First-principles data

## Ru4C2SSe [P-6m2, hexagonal]
PBEsol results
remark: without LO-TO splitting
highest-frequency Γ mode without LO–TO splitting: 488 cm^-1

## RuFeRb2O6 [R3m, rhombohedral]
HSE06 results
magnetization M: 0.20 μB per atom

## Ag2CaS2 [P-3m1, trigonal]
r2SCAN results
directionally averaged hole effective mass (harmonic mean): 0.485 m₀

## GeV2C2Sn [P3m1, trigonal], fixed GeSi2C2Sn cell
HSE06 results
calculated electronic band gap: 0.00 eV

## boron monosulfide (BS) [R3m, rhombohedral]
GW (G0W0 from r²SCAN) results
calculated lowest direct band-gap energy E_dir: 4.647 eV

## La3Zn2Ge [Cmmm]
PBEsol results
remark: without LO-TO splitting
highest-frequency Γ mode without LO–TO splitting: 164 cm^-1

## Li2O [P42/mnm], +1.5% uniaxial strain along [100], other dimensions held
HSE06 results
calculated lowest direct band-gap energy E_dir: 5.093 eV

## MoBaF6 [R-3m, rhombohedral]
r2SCAN results
remark: without LO-TO splitting
highest-frequency Γ mode without LO–TO splitting: 616 cm^-1

## AgPt5P [P4/mmm, tetragonal]
r2SCAN results
volume: 15.5 Å³/atom

## CrB-type ScSi [Cmcm], at 5 GPa
HSEsol results
mean density of states in a window of roughly ±0.2 eV centred on EF: 0.383 states/eV per atom
average electron speed at the Fermi level: 5.891 10⁵ m/s

## Ag2In2Se3S [Pm]
PBEsol results
compression modulus: 52 GPa

## Sr4BaS5 [I4/mmm]
r2SCAN results
directionally averaged hole effective mass (harmonic mean): 0.581 m₀

## GaAgC4P2N2 [Cmm2, orthorhombic]
r2SCAN results
calculated electronic band gap: 3.60 eV

## ZnLa3Mg2 [Cmmm, orthorhombic]
PBEsol results
wavenumber of the lowest-lying optical phonon at the Brillouin zone centre (negative if imaginary): 24.95 cm^-1
e-ph coupling constant: 0.666
electronic MFP λe (T = 300 K): 2.420 nm

## RhRuMo3Nb3 [Pmm2, orthorhombic]
PET-OMat-S (machine-learned potential) results
volume: 16.3 Å³/atom

## Pt2Nb [Immm, orthorhombic], sheared by +3% between the [100] and [001] axes
r2SCAN results
mean density of states in a window of roughly ±0.2 eV centred on EF: 0.524 states/eV per atom
average electron speed at the Fermi level: 6.414 10⁵ m/s
energy relative to the unstrained structure: 3.451 meV per atom
shear stress component: 2.350 GPa

## MgZrAuAg [F-43m]
r2SCAN results
mean density of states in a window of roughly ±0.2 eV centred on EF: 0.435 states/eV per atom
average electron speed at the Fermi level: 5.174 10⁵ m/s
direction-averaged ωp: 4.114 eV
ρ × λ (directional average): 16.61 10⁻¹⁶ Ω m²

## CdHgC4N4Se3S [P1]
PBEsol results
wavenumber of the lowest-lying optical phonon at the Brillouin zone centre (negative if imaginary): 34.97 cm^-1

## In2BiSbTe6 [Pm, monoclinic]
TM results
remark: doubtful: it includes the strain energy of another functional's geometry
heat of formation: -0.24 eV per atom

## AlTaZrC [Cm, monoclinic]
HSE03 results
calculated electronic band gap: 0.00 eV

## SnPtRhSc [I-4m2, tetragonal]
PBEsol results
wavenumber of the lowest-lying optical phonon at the Brillouin zone centre (negative if imaginary): 98.98 cm^-1
ab-plane electron-phonon resistivity at 300 K: 53.78 μΩ cm
300 K lattice-scattering resistivity along c: 18.93 μΩ cm
e-ph coupling constant: 0.200
electronic MFP λe (T = 300 K): 10.02 nm

## NaCu3TiS4 [P-43m]
r2SCAN results
volume: 19.7 Å³/atom

## V2TiMo3C6 [P3m1, trigonal]
HSE06 results
heat of formation: -0.28 eV per atom

## beta-yttrium pyrosilicate [C2/m, monoclinic]
PBEsol results
volume: 12.9 Å³/atom
experiment: volume 12.91 Å³/atom (100 K, diffraction)

## TlIn2RbSe4 [P-6m2, hexagonal], +2% biaxial (10-10) strain at constant perpendicular cell length
DSH+SOC results
remark: doubtful: the k-points may have missed a band edge, or a crossing of bands
calculated electronic band gap: 1.57 eV

## Ga3Ba3Ge2SbO14 [P321, trigonal]
PBEsol results
elastic modulus C33: 171.5 GPa
elastic modulus C44: 50.71 GPa
Poisson's ratio (Voigt–Reuss–Hill average): 0.312
longitudinal sound velocity vl (polycrystalline): 5.287 km s⁻¹
transverse acoustic velocity vT in polycrystalline form: 2.761 km s⁻¹
elastic Debye temperature θD: 377.4 K

## Co2BaAs2 [Fmmm, orthorhombic]
HSE06 results
volume: 18.8 Å³/atom

## Lu5C [R-3m]
r2SCAN results
heat of formation: -0.23 eV per atom

## CuRhHfSi2 [I-4m2, tetragonal]
r²SCAN+rVV10 results
calculated electronic band gap: 0.00 eV

## Y4AsTe3 [Cmmm]
PET-OMAD-S (machine-learned potential) results
modulus of rigidity (Hill average): 32.24 GPa
polycrystalline Young's modulus (Hill): 83.81 GPa
Poisson's ratio (Voigt–Reuss–Hill average): 0.300
longitudinal sound velocity vl (polycrystalline): 4.245 km s⁻¹
transverse acoustic velocity vT in polycrystalline form: 2.271 km s⁻¹
elastic Debye temperature θD: 251.7 K

## Ga4BaGe3 [P4/mmm, tetragonal]
SG4 results
heat of formation: -0.24 eV per atom

## Nb3VP4 [P3m1]
HSE06 results
volume: 15.2 Å³/atom